Computed values

pyrargyrite (Ag3SbS3) was studied in GW (G0W0@r2SCAN), where its theoretical direct band gap equals 2.40 eV, its Z factor at the valence band edge equals 0.76, its CBM quasiparticle weight Z equals 0.79, its theoretical SOC-corrected band gap equals 1.72 eV and its theoretical SOC-corrected minimum direct gap equals 2.25 eV. As measured, it has a band gap of 1.91 eV (single crystal, 300 K, optical absorption edge). C16H9NO2S [P-1] was studied in HSE, where its theoretical direct band gap equals 3.06 eV and its theoretical SOC-corrected band gap equals 2.96 eV. Bi2PdO4 [I4cm, #108] was studied in HSE, where its theoretical direct band gap equals 0.82 eV, its theoretical SOC-corrected band gap equals 0.49 eV and its theoretical SOC-corrected minimum direct gap equals 0.75 eV. C12H12Cl2N2O4S [P-1, #2] was studied in HSE, where its theoretical direct band gap equals 4.47 eV and its theoretical SOC-corrected band gap equals 4.38 eV. eldfellite-type NaV(SO4)2 was studied in HSE, where its theoretical direct band gap equals 3.24 eV. FrPaCl6 [R-3m, #166] was studied in HSE, where its theoretical direct band gap equals 4.18 eV, its theoretical SOC-corrected band gap equals 3.99 eV and its theoretical SOC-corrected minimum direct gap equals 3.99 eV. Within HSE, Sn2SBrCl [P2/c, #13] is found to have a theoretical direct band gap of 1.75 eV, a theoretical SOC-corrected band gap of 1.38 eV and a theoretical SOC-corrected minimum direct gap of 1.72 eV. Within r2SCAN+rVV10, InNbOCl4 [C2] is found to have a theoretical direct band gap of 1.55 eV. Ba3Ca4Sn4 [Immm, #71] was studied in r²SCAN, where its theoretical direct band gap equals 0.35 eV and its theoretical SOC-corrected band gap equals 0.24 eV. Within HSE, C24H18Cl2N4O2 [P-1] is found to have a theoretical direct band gap of 1.97 eV and a theoretical SOC-corrected band gap of 1.97 eV. Within r²SCAN, AgCdAlF6 [P-31c, #163] is found to have a theoretical direct band gap of 2.48 eV. K3AgCo2Br8 [P-3m1, #164] was studied in HSE, where its theoretical direct band gap equals 3.49 eV. Within HSE, K(NH3)2Br [C2/c, #15] is found to have a theoretical direct band gap of 5.36 eV and a theoretical SOC-corrected band gap of 5.27 eV. Within r2SCAN+rVV10, CsCuScBr6 [P1] is found to have a theoretical direct band gap of 0.80 eV. Within GW (G0W0@r2SCAN), BaGa2GeSe6 [P1] is found to have a theoretical direct band gap of 3.25 eV, a Z factor at the valence band edge of 0.77, a CBM quasiparticle weight Z of 0.79, a theoretical SOC-corrected band gap of 3.11 eV and a theoretical SOC-corrected minimum direct gap of 3.18 eV. Experiment gives BaGa2GeSe6 (R3) a band gap of 2.81 eV. Experiment gives BaGa2GeSe6 (trigonal, R3) a band gap of 2.22 eV. Within r2SCAN+rVV10, AgC3O2N4H3 [P-1, #2] is found to have a theoretical direct band gap of 3.36 eV. Rb2Sr(TeO3)2 [R-3m, #166] was studied in HSE, where its theoretical direct band gap equals 4.87 eV, its theoretical SOC-corrected band gap equals 4.82 eV and its theoretical SOC-corrected minimum direct gap equals 4.87 eV. Tl3SmAc2Se6 [C2/m] was studied in HSE (remark: 4f levels left out), where its theoretical direct band gap equals 2.35 eV, its theoretical SOC-corrected band gap equals 2.11 eV and its theoretical SOC-corrected minimum direct gap equals 2.21 eV. RaSr2Te3 [P-3m1, #164] was studied in r2SCAN+rVV10, where its theoretical direct band gap equals 2.59 eV and its theoretical SOC-corrected band gap equals 1.77 eV. Within HSE, KCuPdO2 [Imma, #74] is found to have a theoretical direct band gap of 3.22 eV and a theoretical SOC-corrected band gap of 2.68 eV. RaFeCl4 [I4122, #98] was studied in r2SCAN+U+rVV10, where its theoretical direct band gap equals 3.01 eV and its theoretical SOC-corrected band gap equals 2.94 eV. Within HSE, Na2BiAtO6 [P21/c, #14] is found to have a theoretical direct band gap of 1.73 eV, a theoretical SOC-corrected band gap of 0.74 eV and a theoretical SOC-corrected minimum direct gap of 1.50 eV. B8S16 [P21/c, #14] was studied in r2SCAN+rVV10, where its theoretical direct band gap equals 2.80 eV. Within GW (G0W0@r2SCAN), clinocervantite (SbO2) is found to have a theoretical direct band gap of 4.22 eV, a Z factor at the valence band edge of 0.79, a CBM quasiparticle weight Z of 0.82, a theoretical SOC-corrected band gap of 4.12 eV and a theoretical SOC-corrected minimum direct gap of 4.21 eV. When SbO2 (phase not stated) is measured, the optical gap is 2.95 eV (UV spectroscopy). When SbO2 (Pna21) is measured, the band gap is 3.26 eV (powder, UV-vis absorption at room temperature).